YInGeSiO7 [P1], +2% biaxial strain in the (001) plane by DFT-PBE => average volume per atom 13.6 A^3/atom
lead aluminum bismuth oxide Pb2AlBiO6 [Fm-3m], at 12 GPa by DFT-PBEsol => average volume per atom 11.9 A^3/atom
sodium copper iodide Na3CuI4 [P-43m] by PW91 => average volume per atom 39.4 A^3/atom
cesium potassium nickel fluoride Cs2KNi2F9 [P63/mmc] by PBE+U => average volume per atom 17.8 A^3/atom
wurtzite cadmium(II) telluride by DFT-PBE => average volume per atom 35.9 A^3/atom; vs experimental value: CdTe (F-43m): volume 34.01 Å³/atom (diffraction)
wurtzite aluminium antimonide by DFT-PBE => average volume per atom 30.2 A^3/atom; vs experimental value: AlSb (F-43m): volume 28.86 Å³/atom (diffraction)
ordered Sn0.125Si0.875 [R3] by PET-OMAD-S (machine-learned potential) => average volume per atom 19.1 A^3/atom
W-Co-Cu-Al compound W2Co2CuAl3 [Pmmm] by PET-OMat-S (machine-learned potential) (remark: doubtful: it relaxed to a cell whose proportions differ from the given one's by over 8%) => average volume per atom 13.5 A^3/atom
Sc-V-Sn compound Sc2V3Sn [P63/mmc] by DFT-PBE => average volume per atom 18.1 A^3/atom
ordered Cd0.5Zn0.5Se [P-4m2] by DFT-r2SCAN => average volume per atom 25.5 A^3/atom
AlB2-type holmium diboride, +1% biaxial strain in the (0001) plane by PBE+U => average volume per atom 12.1 A^3/atom; vs experimental value: unstrained HoB2 (P6/mmm): volume 11.85 Å³/atom (diffraction)
Ru-Cu-Al compound RuCuAl [I4mm] by PET-OMat-S (machine-learned potential) => average volume per atom 13.2 A^3/atom
tantalum niobium carbide TaNb2C3 [Immm], -2.25% uniaxial strain along [001] by PET-OMat-S (machine-learned potential) => average volume per atom 11.3 A^3/atom
barium strontium ruthenium oxide BaSr2Ru3O9 [P4/mmm] by DFT-PBEsol => average volume per atom 12.2 A^3/atom
hcp elemental thallium by DFT-PBEsol => average volume per atom 28.6 A^3/atom; vs experimental value: volume 28.57 Å³/atom (297 K, diffraction)
ordered Mg0.5Zn0.5O [R-3m] by DFT-PBE => average volume per atom 10.1 A^3/atom
ordered Sn0.4Ge0.6S0.2Se0.8 [Cm] by DFT (LDA) => average volume per atom 23.2 A^3/atom
Ag2PbAsI [P3m1], +1.5% biaxial strain in the (0001) plane by SCAN => average volume per atom 28.0 A^3/atom
W3MoSe6Te2 [P3m1], +1.5% biaxial strain in the (0001) plane by MACE-MPA-0+D3(BJ) (machine-learned potential) => average volume per atom 22.0 A^3/atom
Ti-Pd-Zn compound TiPdZn2 [Fm-3m] by DFT-PBE => average volume per atom 14.8 A^3/atom
InBN2 [P3m1] by rev-vdW-DF2 => average volume per atom 10.0 A^3/atom
iron cobalt zinc silicide FeCoZnSi [F-43m], at 3 GPa by PET-OMat-S (machine-learned potential) => average volume per atom 11.8 A^3/atom
tungsten vanadium oxide WVO4 [Cmmm] by DFT-PBE => average volume per atom 10.9 A^3/atom
nickel mercury germanide NiHgGe4 [P4/mmm], at 6 GPa by MACE-MPA-0 (machine-learned potential) => average volume per atom 18.5 A^3/atom
barium gallium arsenide BaGa2As2 [P21/c], +2.4% biaxial strain in the (001) plane by PET-OMat-S (machine-learned potential) => average volume per atom 27.6 A^3/atom; vs experimental value: unstrained BaGa2As2 (P21/c): volume 25.62 Å³/atom (200 K, diffraction)
ordered Ga0.75Al0.25P [Amm2], +1.5% biaxial strain in the (001) plane by GFN1-xTB (tight binding) => average volume per atom 22.5 A^3/atom
Mn-Fe-Co-Ni compound MnFe2CoNi8 [Pmm2], +1.6% biaxial strain in the (010) plane by PET-OMat-S (machine-learned potential) => average volume per atom 11.2 A^3/atom
CsCl-type InRh [Pm-3m] by DFT-PBE => average volume per atom 17.2 A^3/atom; vs experimental value: volume 16.32 Å³/atom (diffraction)
rock-salt NaCl [Fm-3m] by PET-OMAD-S (machine-learned potential) => average volume per atom 22.1 A^3/atom; vs experimental value: volume 22.43 Å³/atom (298 K, diffraction)
ordered Ba0.5Sr0.5HfO3 [Fm-3m] by PET-OMat-S+D3(BJ) (machine-learned potential) => average volume per atom 14.3 A^3/atom
MoReSe4 [P-6m2], at 6 GPa by PBE+D3(BJ) => average volume per atom 17.8 A^3/atom
TiSe [P63/mmc] by DFT-PBEsol => average volume per atom 16.5 A^3/atom; vs experimental value: volume 17.06 Å³/atom (diffraction)